Cs3Mn2O4 (P21/c): calculated and measured properties

Volume. Measurements give 21.61 Å³/atom (298 K, diffraction). Calculations give 21.59 Å³/atom with r2SCAN+U.